Simulation summary

r2SCAN gives Rh2 Sn1 V1 [I4/mmm] an atomic volume of 15.2 Å³/atom. Measurements on it find a volume of 15.04 Å³/atom (diffraction).
rev-vdW-DF2 predicts that A-type Ce<sub>2</sub>O<sub>3</sub> has an atomic volume of 15.2 Å³/atom. In the lab, Ce2O3 (P321) shows a volume of 15.80 Å³/atom (diffraction).
BLYP predicts that C1 Re2 [P6<sub>3</sub>/mmc] has an atomic volume of 12.1 Å³/atom.
revPBE+D3 gives hcp Dy an atomic volume of 30.1 Å³/atom. In experiments on it, the volume is 31.52 Å³/atom (diffraction).
BEEF-vdW gives D022 TaAl<sub>3</sub> an atomic volume of 15.9 Å³/atom. Experimentally, TaAl3 (I4/mmm) has a volume of 15.75 Å³/atom (293 K, diffraction).
revPBE+D3 predicts that Ir1 Se2 [Pnma] has an atomic volume of 19.2 Å³/atom. Measurements on it find a volume of 19.35 Å³/atom (diffraction).
revPBE+D3 predicts that Cs1 O3 V1 [Pbcm] has an atomic volume of 20.1 Å³/atom. As measured, it has a volume of 19.11 Å³/atom (diffraction).
rev-vdW-DF2 predicts that beta-alumina (NaAl<sub>11</sub>O<sub>17</sub>) has an atomic volume of 10.8 Å³/atom. In experiments on NaAl11O17 (P63/mmc), the volume is 10.53 Å³/atom (diffraction).
LAK predicts that Th3P4-type La<sub>3</sub>Te<sub>4</sub> has an atomic volume of 34.6 Å³/atom. Experiment gives it a volume of 31.79 Å³/atom (diffraction).
vdW-DF2 predicts that SbTeI [C2/m] has an atomic volume of 41.7 Å³/atom. As measured, SbTeI (C2/m) has a volume of 34.63 Å³/atom (diffraction).
rVV10 gives Ba1 O6 Sr1 Ti2 [Fm-3m] an atomic volume of 12.7 Å³/atom.
PET-OMATPES (a learned potential that was trained on r²SCAN), at its own relaxed structure and not DFT's predicts that AlB2-type TaB<sub>2</sub> [P6/mmm] has an atomic volume of 9.2 Å³/atom. As measured, it has a volume of 8.81 Å³/atom (diffraction).
rev-vdW-DF2 gives chalcopyrite AgFeSe<sub>2</sub> [I-42d] an atomic volume of 23.5 Å³/atom.
r²SCAN+rVV10 gives skutterudite RhAs<sub>3</sub> an atomic volume of 19.0 Å³/atom. Experiment gives RhAs3 (Im-3) a volume of 18.86 Å³/atom (diffraction).
r²SCANh gives cryolite (Na<sub>3</sub>AlF<sub>6</sub>) an atomic volume of 11.4 Å³/atom. When it is measured, the volume is 11.79 Å³/atom (295 K, diffraction).
r²SCANh gives Eu1 Mg2 Sb2 [P-3m1] an atomic volume of 29.7 Å³/atom. Experimentally, it has a volume of 29.49 Å³/atom (diffraction).